DFT results

Formula & Symmetry & Case & experiment & Theory & Remark & Result \\
\hline
β-Bi$_{2}$Mo$_{2}$O$_{9}$ & - & - & - & HSE06+D3 & D3 may have made this false; the highest polar mode's & long-wavelength transverse optical (TO) phonon frequency 962 cm^-1 \\
SrCu$_{2}$O$_{2}$ & I4$_{1}$/amd, No. 141 & - & - & r2SCANh & - & volume 14.6 Å^3/atom \\
rock-salt PbTe & - & r2SCAN+rVV10 optimized structure & refractive index = 5.5 (infrared) & r2SCAN+rVV10 with independent particles and HSE06's gap & at long wavelengths & refractive index (RI) 4.70; Δn 0.000 \\
rutile GeO2 & P42/mnm & - & band gap = 4.68 eV (rutile, 10 K, optical absorption) & B3LYP & - & calculated VBM–CBM gap 3.65 eV \\
Na2Zn3(SeO3)4 & C2/c & - & - & vdW-DF2 & - & calculated VBM–CBM gap 3.35 eV \\
Ag & - & - & longitudinal speed of sound = 3704 m/s (293 K), transverse speed of sound = 1.59 km/s (polycrystal, 293 K), Debye temperature = 215 K (fcc, 298 K) & MS2 & - & speed of sound for longitudinal waves 3.94 km/s; transverse sound velocity v$_{t}$ 1.83 km/s; θ$_{D}$ 237 K \\
zinc-blende SiC & - & - & formation enthalpy = -65.3 kJ/mol (cubic, beta, 298.15 K) & revPBE+D3 & - & formation enthalpy -0.32 eV per atom \\
β-CdP2 & P43212 & - & a = 5.29, c = 19.74 Å (tetragonal, ZnP2 type) & PBE+D3 & - & length of lattice vector a 5.274 Å; cell parameter along the c axis 19.767 Å \\
LiCa3OsO6 & R-3c & - & ordered moment = 2.2 μB (for Os, neutron powder diffraction) & RPBE & - & spin contribution to the Os magnetic moment 1.29 μB \\
Ag2MoO4 & Fd-3m & on the r2SCAN structure & optical gap = 3.38 eV (the highest of five samples, the lowest being 3.30 eV, at an unstated temperature, by diffuse reflectance, on a powder) & an optimally tuned hybrid with spin-orbit coupling & - & calculated VBM–CBM gap 4.82 eV \\
zinc-blende BeS & F$\bar{4}$3m, No. 216 & structure from r2SCAN relaxation & - & evGW0 & - & calculated direct band gap 7.78 eV \\
chalcopyrite-type ZnGeP$_{2}$ & - & - & refractive index = 3.14 (at 2300 nm), size of the birefringence = 0.039 (single crystal, positive (ne > no)) & revPBE & of the electrons alone, at long wavelengths & refractive index (RI) 3.48; Δn 0.0575 \\
Ba6SbB3S12 & P21/c & - & - & GGA-PBE & - & formation enthalpy -1.43 eV per atom \\
tetragonal CsPb$_{2}$Br$_{5}$ & I4/mcm, No. 140 & - & - & r²SCAN & - & isotropic shear modulus 8.89 GPa; orientation-averaged Young's modulus 22.2 GPa; isotropic Poisson's ratio 0.247; c$_{11}$ 31.5 GPa; c$_{12}$ 19.1 GPa; c$_{13}$ 7.5 GPa \\
FeB-type YPt & - & - & formation enthalpy = -208 kJ/mol (powder, direct synthesis calorimetry at 1473 K) & MACE-MPA-0 (a learned potential that was trained on PBE), at its own relaxed structure and not DFT's & - & formation enthalpy -1.26 eV per atom \\
parawollastonite-type CdSiO$_{3}$ & - & - & formation enthalpy = -1189 kJ/mol (monoclinic, 298 K) & HSEsol & - & formation enthalpy -2.29 eV per atom \\